DFT results

When Re2SSeTe2 (space group R3m) is calculated with rVV10, the volume is 23.0 Å3/atom.
When Ba2CuO3 (space group Immm) (+2.4% uniaxial strain along [010]) is calculated with PBEsol, the volume is 16.7 Å3/atom.
When In4B2N4AsP (space group Cm, No. 8) is calculated with PBEsol, the volume is 14.4 Å3/atom.
When Ru2Si (space group P63/mmc, No. 194) is calculated with r²SCAN, the volume is 13.2 Å3/atom.
When SnSi6C3 (space group R3m) is calculated with rev-vdW-DF2, the volume is 14.8 Å3/atom.
When Pt3Cr (space group I4/mmm, No. 139) is calculated with SevenNet-l3i5 (machine-learned potential), the volume is 15.1 Å3/atom. When Pt3Cr (Pm-3m) is measured, the volume is 14.52 Å³/atom (diffraction).
We ran BEEF-vdW on AlZrHf (space group P63/mmc, No. 194) and found that its volume is 20.3 Å3/atom.
We ran PBEsol+D3 on perfluoromethane (space group Cmc21, No. 36) and found that its volume is 11.9 Å3/atom. When CF4 (C2/c) is measured, the volume is 13.32 Å³/atom (diffraction).
We ran r²SCAN on Cd2MgCaBa2P2As2 (space group Cm, No. 8) and found that its volume is 26.4 Å3/atom.
We ran CHGNet 0.3.0 (machine-learned potential) on CsInI3 (space group R-3) (-0.75% biaxial strain in the (0001) plane) and found that its volume is 51.5 Å3/atom.
When Zn4Hg2SeTe5 (space group P3m1, No. 156) is calculated with WC, the volume is 29.0 Å3/atom.
When CuPt-ordered GaP0.5As0.5 (space group R3m, No. 160) is calculated with LDA, the volume is 20.9 Å3/atom.
When zirconium orthogermanate (space group Cmmm, No. 65) is calculated with LDA, the volume is 10.8 Å3/atom. When ZrGeO4 (I41/a) is measured, the volume is 10.41 Å³/atom (diffraction).
When CoCeGeH (space group P4/nmm, No. 129) (biaxial ε_∥ = -0.8%, (110) plane) is calculated with PBEsol, the volume is 13.9 Å3/atom. Measurements on unstrained CoCeGeH (P4/nmm) find a volume of 15.78 Å³/atom (diffraction).
When Ru2LaSi2 (space group I4/mmm, No. 139) is calculated with r²SCAN, the volume is 17.9 Å3/atom.
When LiCsTeBr4Cl2 (space group C2, No. 5) (under 4 GPa) is calculated with PET-OMAD-S (machine-learned potential) (remark: doubtful: it relaxed to a cell whose proportions differ from the given one's by over 8%), the volume is 28.7 Å3/atom.
When Sr4Te3 (space group R-3m, No. 166) is calculated with HSE12, the volume is 41.2 Å3/atom.
We ran r²SCAN on InCa3 (space group Cmcm, No. 63) and found that its volume is 36.3 Å3/atom.
We ran MACE-MPA-0 (machine-learned potential) on FeCaOS (space group Cmc21, No. 36) (remark: doubtful: it relaxed to a cell whose proportions differ from the given one's by over 8%) and found that its volume is 18.2 Å3/atom. In experiments on FeCaOS (P63mc), the volume is 17.29 Å³/atom (293 K, diffraction).
We ran r2SCAN+D3(BJ) on Zr2S3Se (space group Cm) and found that its volume is 19.1 Å3/atom.
When C9H11ClN2O (space group P-1, No. 2) (under 0.5 GPa) is calculated with rVV10, the volume is 9.5 Å3/atom. Measurements on C9H11ClN2O (P-1) at ambient pressure find a volume of 10.41 Å³/atom (293 K, diffraction).
We ran r²SCAN on ordered Cs0.5Rb1.5RhSb2 (space group Amm2, No. 38) and found that its volume is 36.0 Å3/atom.
When SnPt6Co (space group P4/mmm, No. 123) (biaxial ε_∥ = +1%, (001) plane) is calculated with PBEsol, the volume is 15.2 Å3/atom.
When β-gallium monoselenide (space group P63/mmc, No. 194) (uniaxial strain ε = -1% along [11-20]) is calculated with r2SCAN+D3(BJ), the volume is 24.4 Å3/atom. In experiments on unstrained GaSe (P63/mmc), the volume is 24.13 Å³/atom (diffraction).
We ran r²SCAN on Al3CuCo (space group I4mm, No. 107) and found that its volume is 12.7 Å3/atom.
When AuPd5Sb (space group P4/mmm, No. 123) is calculated with MS-PBEl, the volume is 16.8 Å3/atom.
We ran OFR2 on Zr3TaC2 (space group Pm) and found that its volume is 16.0 Å3/atom.
We ran PBEsol on ordered Zn0.2Cd0.8S0.8Se0.2 (space group P1, No. 1) and found that its volume is 24.0 Å3/atom.
When PbPd7Sb2 (space group Fmmm, No. 69) is calculated with PET-OMat-S (machine-learned potential), the volume is 18.8 Å3/atom.
When CsBaP (space group F-43m) is calculated with PBEsol, the volume is 39.9 Å3/atom.
When CSi5 (space group R32, No. 155) (biaxial ε_∥ = +0.5%, (0001) plane) is calculated with PBEsol, the volume is 16.2 Å3/atom.
We ran PET-OMat-S (machine-learned potential) on HgCuAgGeTe4 (space group C2, No. 5) (C2 ordered phase) and found that its volume is 31.8 Å3/atom.